Q: What does r²SCAN give for filled skutterudite SrFe4Sb12?
A: The largest single-site spin moment (m_max) is 0.857 μB.

Task: estimate the rev-vdW-DF2 result for a sheet of VCrO2Cl2 (Pmm2) (2-layer).
Answer: largest single-site spin moment (m_max) 2.884 μB

Q: What does r²SCAN give for a neutral Si vacancy (6-fold site) in GeSi5N8 (R-3m) (28-atom cell)?
A: The largest single-site spin moment (m_max) is 0.474 μB.

Task: estimate the rev-vdW-DF2 result for MnGeCl6 (R3).
Answer: largest single-site spin moment (m_max) 4.369 μB

Task: estimate the HSE result for the V_Sb^× defect (next to 3 Al and 1 In) in ordered In0.5Al0.5Sb (R3m) (28-atom simulation cell).
Answer: largest single-site spin moment (m_max) 0.067 μB

Q: What does PBE+D3(BJ) give for manganese chloride (MnCl2) (Ccce)?
A: The largest single-site spin moment (m_max) is 4.254 μB.

Q: What does vdW-DF2 give for V2AlGaO6 (R3)?
A: The largest single-site spin moment (m_max) is 1.799 μB.

Task: estimate the vdW-DF2 result for titanium aluminum gallium oxide (TiAlGa2O6) (R3).
Answer: largest single-site spin moment (m_max) 0.832 μB

Q: What does GGA-PBEsol give for the N_S defect in iron indium sulfide (FeIn2S4) (I41/amd) (sublattice concentration 1/16) (remark: doubtful: the result may have an error that comes from the set-up or the analysis)?
A: The largest single-site spin moment (m_max) is 3.095 μB.

Task: estimate the GGA-PBEsol result for CdMnTi2O6 (Pc) (remark: not the ground state).
Answer: largest single-site spin moment (m_max) 3.947 μB

Q: What does GGA-PBEsol give for manganese sulfide (MnS) (R-3m)?
A: The largest single-site spin moment (m_max) is 3.974 μB.
In experiments on MnS (Fm-3m), the ordered moment is 4.54 μB (for Mn, at 4.2 K, by neutron diffraction).

Task: estimate the GGA-PBE result for cobalt nickel platinum boride (Co4Ni3PtB4) (Amm2).
Answer: largest single-site spin moment (m_max) 0.975 μB

Task: estimate the rev-vdW-DF2 result for FeCoP2S6 (C2).
Answer: largest single-site spin moment (m_max) 2.967 μB

Q: What does DFT-LDA give for F substituting for O (7-fold site) in Cs2RbTaO8 (I-42m) (1 in 16)?
A: The largest single-site spin moment (m_max) is 0.194 μB.

Task: estimate the GGA-PBEsol result for lithium manganese fluoride (LiMnF3) (R-3).
Answer: largest single-site spin moment (m_max) 4.522 μB

Task: estimate the GGA-PBE result for the (11-20) surface plane of copper chromium sulfide (CuCrS2) (R3m) (5.2-Å-thick slab).
Answer: largest single-site spin moment (m_max) 3.415 μB

Task: estimate the DFT-LDA result for a (001) film of cobalt selenide (Co3Se4) (around 11 Å in thickness) (remark: doubtful).
Answer: largest single-site spin moment (m_max) 0.001 μB

Q: What does r²SCAN give for the (001) surface plane of lithium copper fluoride (LiCu2F5) (Cmcm) (14.6-Å-thick slab)?
A: The largest single-site spin moment (m_max) is 0.767 μB.

Task: estimate the r2SCAN+rVV10 result for the Bi_Se defect in WVS3Se (P3m1) (sublattice concentration 1/4).
Answer: largest single-site spin moment (m_max) 0.708 μB

Q: What does GGA-PBE give for the (110) surface plane of orthorhombic CrVO4 (4.6-Å-thick slab)?
A: The largest single-site spin moment (m_max) is 2.627 μB.

Task: estimate the rVV10 result for a sheet of V2Cl2FBr3.
Answer: largest single-site spin moment (m_max) 1.884 μB

Q: What does GGA-PBEsol give for the N_O defect in rutile HfO2 (with 12.5% nitrogen) (remark: doubtful)?
A: The largest single-site spin moment (m_max) is 0.603 μB.

Q: What does AM05 give for bismuth chromium oxide (BiCrO3) (R32)?
A: The largest single-site spin moment (m_max) is 2.463 μB.
As measured, BiCrO3 (monoclinic distorted perovskite, C2/c) has an ordered moment of 2.55 μB (powder, for Cr, neutron diffraction).

Q: What does HSEsol give for a sheet of CrSiTe3?
A: The largest single-site spin moment (m_max) is 3.429 μB.